Simulation summary

Stillinger-Weber (force field) gives Zn2HgS3 (space group P3m1) a volume of 21.5 Å^3/atom.

DFT (r2SCAN) predicts that Ba3HfPb2O9 (space group P4/mmm) has a volume of 15.3 Å^3/atom.

GFN1-xTB (tight binding) gives Ge4Si3C (space group Cm) a volume of 20.4 Å^3/atom.

DFT (PBEsol) predicts that W3Ag (space group Cmmm) (at 4.5 gigapascals) has a volume of 15.6 Å^3/atom.

SevenNet-l3i5 (machine-learned potential) gives LaLuAl2O6 (space group R32) a volume of 10.6 Å^3/atom.

DFT (PBEsol) predicts that zinc-blende GeC (space group F-43m) (-2% biaxial strain in the (001) plane) has a volume of 11.6 Å^3/atom.

GFN1-xTB (tight binding) gives SbB5N6 (space group P3m1) a volume of 7.4 Å^3/atom.

DFT (r2SCAN) predicts that AuSn2 (space group Fm-3m) has a volume of 25.3 Å^3/atom. Experiment gives AuSn2 (Pbca) a volume of 23.72 Å³/atom (diffraction).

MACE-MPA-0 (machine-learned potential) gives In2Ga3P2As3 (space group Cm) (biaxially strained by +1.5% in the (010) plane) a volume of 25.3 Å^3/atom.

MACE-MPA-0 (machine-learned potential) predicts that TaTe4 (space group P4/mcc) has a volume of 29.8 Å^3/atom. Experiment gives TaTe4 (P4cc) a volume of 28.89 Å³/atom (diffraction).

CHGNet 0.3.0 (machine-learned potential) gives beta-NaFeO2-type ZnGeN2 a volume of 11.7 Å^3/atom. Experimentally, it has a volume of 11.40 Å³/atom (diffraction).

DFT (PBEsol) gives RuCoAl2 (space group I4/mmm) a volume of 12.4 Å^3/atom.

DFT (PBE) predicts that ZnTaSb2 (space group R3m) has a volume of 30.3 Å^3/atom.

PET-OMat-S (machine-learned potential) predicts that YScInN3 (space group Imm2) has a volume of 13.1 Å^3/atom.

PET-MAD-S 1.6 (machine-learned potential) predicts that SnPbSi6 (space group R3m) (-1.5% biaxial strain in the (0001) plane) has a volume of 23.5 Å^3/atom.

PBE+D3(BJ) gives AlB3N4 (space group Imm2) a volume of 10.3 Å^3/atom.

SevenNet-l3i5 (machine-learned potential) gives YTaO4 (space group P-4m2) a volume of 11.6 Å^3/atom. As measured, YTaO4 (P2/c) has a volume of 12.21 Å³/atom (diffraction).

DFT (PBEsol) predicts that Sn3Si3C2Ge4 (space group Pmm2) (biaxially strained by +2% in the (100) plane) has a volume of 20.3 Å^3/atom.

DFT (LDA) predicts that Ga2AlAs2Sb (space group P3m1) (under uniaxial strain of +0.5% in the [11-20] direction) has a volume of 24.2 Å^3/atom.

DFT (PBEsol) predicts that CdHg2Te3 (space group Imm2) (-2% biaxial strain in the (010) plane) has a volume of 33.8 Å^3/atom.

rigid-ion Morse (force field) gives Ba2TiSnO6 (space group P4/mmm) (at 4 GPa) a volume of 13.1 Å^3/atom.

DFT (PBEsol) predicts that ordered Hf0.75Ti0.25O2 (space group I-42m) has a volume of 10.7 Å^3/atom.

DFT (r2SCAN) gives Zr4Al3C6 (space group P63/mmc) (at 2.5 gigapascals) a volume of 12.2 Å^3/atom.

MACE-MPA-0+D3(BJ) (machine-learned potential) gives Cs2PbO3 (space group Cmcm) (biaxially strained by +3% in the (001) plane) a volume of 23.8 Å^3/atom.

PET-OMat-S (machine-learned potential) gives LaAgCoGe2 (space group I-4m2) a volume of 19.4 Å^3/atom.

DFT (PBEsol) predicts that In2Ga3AlAs6 (space group P3m1) (biaxially strained by +0.5% in the (0001) plane) has a volume of 24.7 Å^3/atom.

DFT (PBEsol) gives MgZrO3 (space group Pnma) a volume of 11.4 Å^3/atom.

PET-MAD-S 1.6 (machine-learned potential) predicts that Cu7Al (space group R-3m) (-1.6% biaxial strain in the (11-20) plane) has a volume of 11.7 Å^3/atom.

PBE+D3(BJ) gives VSnS4 (space group P3m1) a volume of 19.8 Å^3/atom.

WC gives rock-salt PbSe (under uniaxial strain of -3% in the [111] direction) a volume of 28.1 Å^3/atom. When unstrained PbSe (Fm-3m) is measured, the volume is 28.67 Å³/atom (298 K, diffraction).

DFT (PBEsol) gives In3AlGa2As6 (space group P31m) a volume of 25.4 Å^3/atom.

PET-OMat-S (machine-learned potential) predicts that Ta3Si4As2 (space group C222) has a volume of 15.4 Å^3/atom.